{"formula": "CaMn2F6", "sg": "P42/mnm", "xc": "r2SCAN+U", "site magnetic moment (max.) [μ_B]": 4.27, "spontaneous magnetization [T]": 0.00, "energy of the lowest non-ferromagnetic order relative to the ferromagnetic state [meV per magnetic atom]": -11}
{"formula": "MgBe2N2", "sg": "P-3m1", "xc": "the RPA on the volume (on r2SCAN's orbitals)", "RPA equilibrium volume [Å³/atom]": 7.58, "measured": "volume = 7.70 Å³/atom (diffraction)"}